At the DFT (PBEsol) level, tetragonal MnFeNi<sub>6</sub> intermetallic in P4/mmm (at 2 GPa) shows a cell volume per atom of 10.6 Å³ per atom. At the PET-OMat-S (machine-learned potential) level, tetragonal Sn<sub>3</sub>SeTe<sub>2</sub> in I4/mmm (at 3 GPa) shows a cell volume per atom of 29.3 Å³ per atom. According to DFT (PBEsol), SrPd2In in Pmma has a cell volume per atom of 22.1 Å³ per atom. At the DFT (PBEsol) level, MgCuGaTe3 in Cm shows a cell volume per atom of 28.9 Å³ per atom. At the SevenNet-l3i5 (machine-learned potential) level, orthorhombic Pb<sub>2</sub>ZrSnO<sub>6</sub> (lead zirconium tin oxide) in Pmm2 shows a cell volume per atom of 14.8 Å³ per atom. According to DFT (PBEsol), orthorhombic Ta<sub>3</sub>VIr<sub>2</sub> intermetallic in Fmm2 has a cell volume per atom of 16.5 Å³ per atom. At the SevenNet-0 (machine-learned potential) level, orthorhombic Ta<sub>2</sub>SnSe<sub>4</sub> (tantalum tin selenide) in Imm2 (+3.6% equibiaxial strain in (100)) shows a cell volume per atom of 25.6 Å³ per atom. At the SevenNet-l3i5 (machine-learned potential) level, orthorhombic Ti<sub>3</sub>MoAl<sub>2</sub> intermetallic in Cmmm shows a cell volume per atom of 16.1 Å³ per atom. At the MS1 level, tetragonal Ag<sub>3</sub>NbO<sub>4</sub> (silver niobium oxide) in I-42m shows a cell volume per atom of 16.6 Å³ per atom. According to MS-B86bl, tetragonal TaNbCo<sub>3</sub>Al<sub>3</sub> intermetallic in P4mm has a cell volume per atom of 13.8 Å³ per atom. Experiment gives C22H10Cl4N2 (P-1) at ambient pressure a volume of 12.57 Å³/atom (174 K, diffraction). At the r²SCAN+D3(BJ) level, triclinic C<sub>22</sub>H<sub>10</sub>Cl<sub>4</sub>N<sub>2</sub> in P-1 (at 1 GPa) shows a cell volume per atom of 11.3 Å³ per atom. According to PET-OMat-S (machine-learned potential), cubic V<sub>2</sub>Si<sub>2</sub>O<sub>7</sub> in Fd-3m has a cell volume per atom of 9.0 Å³ per atom. At the hybrid DFT (HSE06) level, trigonal CsScMnI<sub>6</sub> (cesium scandium manganese iodide) in P312 shows a cell volume per atom of 47.9 Å³ per atom. According to DFT (r2SCAN), tetragonal AlB<sub>4</sub>N<sub>5</sub> in I-4 (uniaxial strain ε = +3% along [001]) has a cell volume per atom of 6.8 Å³ per atom. At the DFT (PBEsol) level, hexagonal HfTiAs (hafnium titanium arsenide) in P-62m shows a cell volume per atom of 16.9 Å³ per atom. At the AM05 level, monoclinic NiSi<sub>2</sub>P<sub>3</sub> in Cm (ordered variant in Cm) shows a cell volume per atom of 17.1 Å³ per atom. According to BEEF-vdW, K2TaNbO6 in Cm has a cell volume per atom of 13.5 Å³ per atom. At the DFT (PBEsol) level, monoclinic Pt<sub>2</sub>GaS<sub>3</sub> (platinum gallium sulfide) in Cm shows a cell volume per atom of 18.8 Å³ per atom. At the EAM (force field) level, tetragonal Pt<sub>3</sub>AuPd<sub>2</sub>Cu<sub>6</sub> intermetallic in I4mm (-1.5% equibiaxial strain in (100)) shows a cell volume per atom of 13.1 Å³ per atom. According to DFT (PBEsol), LaMnSbO6 in P312 (at 6 GPa) has a cell volume per atom of 12.6 Å³ per atom. At the hybrid DFT (HSE06) level, Ta3Nb7 in C2/m shows a cell volume per atom of 17.9 Å³ per atom. At the AM05 level, Mg4La2PtAg in Amm2 shows a cell volume per atom of 23.6 Å³ per atom. Measurements on BeO (P42/mnm) find a volume of 6.97 Å³/atom (diffraction). According to PET-OMAD-S+D3(BJ) (machine-learned potential), tetragonal BeO (beryllia) in P4<sub>2</sub>/mnm has a cell volume per atom of 7.0 Å³ per atom. According to PET-MAD-S 1.6 (machine-learned potential), orthorhombic Cu<sub>2</sub>GeTe<sub>3</sub> (copper germanium telluride) in Imm2 (uniaxial strain ε = +0.5% along [001]) has a cell volume per atom of 26.9 Å³ per atom. At the MACE-MPA-0 (machine-learned potential) level, tetragonal LiBSe<sub>2</sub> in I-42d (uniaxial strain ε = -1% along [001]) shows a cell volume per atom of 18.1 Å³ per atom. At the DFT (PBEsol) level, monoclinic CdHgZn<sub>2</sub>Te<sub>4</sub> (cadmium mercury zinc telluride) in Pm (-2.4% equibiaxial strain in (001)) shows a cell volume per atom of 30.3 Å³ per atom. According to hybrid DFT (HSE06), tetragonal Be<sub>2</sub>CdTe<sub>3</sub> (beryllium cadmium telluride) in I4/mmm has a cell volume per atom of 22.6 Å³ per atom. In experiments on unstrained V2O5 (Pmmn), the volume is 12.80 Å³/atom (292 K, diffraction). According to rev-vdW-DF2, β-V2O5 in P21/m (+1% uniaxial strain along [010]) has a cell volume per atom of 11.5 Å³ per atom. At the DFT (r2SCAN) level, tetragonal TiRuAl<sub>5</sub> intermetallic in P4/mmm shows a cell volume per atom of 16.0 Å³ per atom. According to PET-MAD-S 1.6 (machine-learned potential), MgCd2ZnSe4 in P-42m has a cell volume per atom of 26.5 Å³ per atom. According to SevenNet-0 (machine-learned potential), monoclinic TiSi<sub>3</sub>O<sub>8</sub> in P2/m (+0.5% equibiaxial strain in (001)) has a cell volume per atom of 8.7 Å³ per atom. At the hybrid DFT (HSE06) level, monoclinic Ca<sub>2</sub>GeS<sub>4</sub> in P2<sub>1</sub>/m shows a cell volume per atom of 23.1 Å³ per atom.